Computed values

crystal & symmetry & case & method & remark & result & experiment \\
\hline
WNb & Fd-3m, no. 227 & in the unit cell of TaNb & PBEsol & - & mean density of states in a window of roughly ±0.2 eV centred on E$_F$ 0.764 states/eV per atom; average Fermi velocity 6.372 10⁵ m/s; ħω_p (directional average) 7.565 eV; bulk resistivity × MFP, directional mean 7.024 10⁻¹⁶ Ω m² & - \\
In$_2$Ga$_2$N$_3$As & Pmm2, no. 25 & - & HSE03 & without LO-TO splitting & ω$_{max}$(Γ) 568 cm^-1 & - \\
BaPb$_2$N$_2$ & P-3m1, no. 164 & in the unit cell of BaCd$_2$N$_2$ & PET-OMAD-S (machine-learned potential) & without LO-TO splitting & ω$_{max}$(Γ) 430 cm^-1 & - \\
NiAgCu$_2$ & P4mm, no. 99 & - & MACE-MPA-0 (machine-learned potential) & - & ΔE$_f$ 0.1 eV atom⁻¹ & - \\
Mn$_3$GaN & P4/mmm, no. 123 & - & PBEsol & not the ground state & cell parameter a 3.741 angstrom; lattice parameter c 3.732 angstrom; D$_{calc}$ 7.903 g/cm3; average nearest-neighbor distance 2.023 angstrom & - \\
anti-K2NiF4-type Ba$_4$Bi$_2$O & - & - & r2SCAN & - & ΔE$_f$ -1.7 eV atom⁻¹ & - \\
ZnIn$_2$ZrN$_4$ & I-4, no. 82 & - & SevenNet-0+D3(BJ) (machine-learned potential) & - & ΔE$_f$ -0.5 eV atom⁻¹ & - \\
MgTi2O5 & Pmmn & - & GW (G0W0 from HSE06) & - & calculated band gap E$_g$ 5.9 eV & MgTi2O5 (alloy, Cmcm): band gap 3.4 eV \\
scheelite LaNbO$_4$ & - & (001) plane strained biaxially by +1.6% & HSE06 & - & calculated band gap E$_g$ 5.8 eV & LaNbO4 (C2/c): optical gap 4.35 eV (from a fit that allows for excitons, at an unstated temperature, by diffuse reflectance, on a powder) \\
MoCoAl5 & P4/mmm & - & optB86b-vdW & - & ΔE$_f$ -0.3 eV atom⁻¹ & - \\
In$_2$AlGaSe$_6$ & P1, no. 1 & - & vdW-DF2 & - & volume 31 Å³ per atom & - \\
Al$_2$S$_2$Te & I4$_1$md, no. 109 & - & PBEsol & without LO-TO splitting & ω$_{max}$(Γ) 474 cm^-1 & - \\